Simulation summary

1. titanium oxide (TiO2) (space group No. 227): DD-RSH-CAM calculated smallest direct gap 7.563 eV; vs experiment: TiO2 (anatase, I41/amd): smallest direct gap 3.98 eV (experiment quoted from earlier work)
2. barium yttrium silver oxide (Ba2YAgO4) (space group No. 123), P = 10 GPa: mTASK calculated smallest direct gap 3.458 eV
3. Sr5Bi2OTe (space group No. 123), P = 3 GPa: r2SCAN meta-GGA calculated smallest direct gap 1.049 eV
4. In2B2PAs3 (space group Cm), +1.5% biaxial strain in the (010) plane: HSE03 calculated smallest direct gap 0.261 eV
5. Al2SbBi (space group No. 115), keeping the Ga2SbBi lattice: HSE06 hybrid DFT calculated smallest direct gap 1.232 eV
6. CaIn2SiO6 (space group No. 9): HSE12 calculated smallest direct gap 4.255 eV
7. C2H5SbO2 (space group No. 1), P = 4 GPa: HSE06+D3(BJ) calculated smallest direct gap 4.706 eV
8. CdI2-type SiS2: rVV10 calculated smallest direct gap 1.892 eV
9. wurtzite-derived Mg2PN3, ε_biax = -2.4% in the (100) plane: DD-r²SCANH calculated smallest direct gap 6.879 eV
10. Lu2Ge2O7 (space group P43212): DSH calculated smallest direct gap 7.346 eV
11. lithium silver lead sulfide (LiAgPb2S3) (space group No. 8), keeping the NaLiPb2S3 lattice: HSE06 hybrid DFT calculated smallest direct gap 2.085 eV, hole mass (harmonic mean over directions) 0.881 m_e
12. lead tin telluride (Pb3SnTe4) (space group No. 12), ε_biax = +1% in the (001) plane: M06-SX calculated smallest direct gap 1.029 eV